Simulation summary

scandium orthoaluminate (ScAlO<sub>3</sub>) [R3c, No. 161] by SevenNet-0 (machine-learned potential) -> volume 10.1 Å^3/atom; vs lab value: ScAlO3 (Pnma): volume 9.30 Å³/atom (283 K, diffraction)
SiGe [P6<sub>3</sub>/mmc, No. 194] by GFN1-xTB (tight binding) -> volume 18.6 Å^3/atom
K<sub>3</sub>NaTe<sub>2</sub>O<sub>6</sub> [P-3, No. 147] by PBEsol -> volume 18.0 Å^3/atom
MnRh2O4 [Fd-3m] by CHGNet 0.3.0 (machine-learned potential) -> volume 11.9 Å^3/atom
Sc<sub>2</sub>Ge<sub>2</sub>Te<sub>5</sub> [P-3m1, No. 164], +0.8% isotropic strain within the (10-10) plane by rev-vdW-DF2 -> volume 28.9 Å^3/atom
BaAl2SnO6 [P4/mmm] by PBEsol -> volume 10.7 Å^3/atom
CoPSe<sub>3</sub> [R-3, No. 148] by LDA -> volume 18.8 Å^3/atom
HfZrTi<sub>2</sub>O<sub>8</sub> [Imm2, No. 44], -0.8% isotropic strain within the (001) plane by MACE-MPA-0 (machine-learned potential) -> volume 11.7 Å^3/atom
beta-carborundum by SCAN -> volume 10.4 Å^3/atom; vs lab value: volume 10.35 Å³/atom (diffraction)
Ni<sub>3</sub>Zn<sub>3</sub>Sn<sub>2</sub> [Pmm2, No. 25] by PBE -> volume 15.1 Å^3/atom
CaMnFeP2 [I-4m2], -2% biaxial strain in the (001) plane by PBE -> volume 14.6 Å^3/atom
Li<sub>2</sub>TaSbO<sub>6</sub> [R3, No. 146], at 12 GPa by vdW-DF-cx -> volume 9.9 Å^3/atom
Mn6Pt5Cu [Pmmm], -1.6% biaxial strain in the (010) plane by PBE -> volume 14.7 Å^3/atom
InAl<sub>2</sub>As<sub>3</sub> [P3m1, No. 156] by SevenNet-l3i5 (machine-learned potential) -> volume 25.6 Å^3/atom
InGa<sub>3</sub>Al<sub>2</sub>N<sub>6</sub> [R3, No. 146], -1.5% isotropic strain within the (0001) plane by PBEsol -> volume 11.4 Å^3/atom
Si3Ge3N8 [R3], +1.5% uniaxial strain along [0001] by MACE-MPA-0 (machine-learned potential) -> volume 10.8 Å^3/atom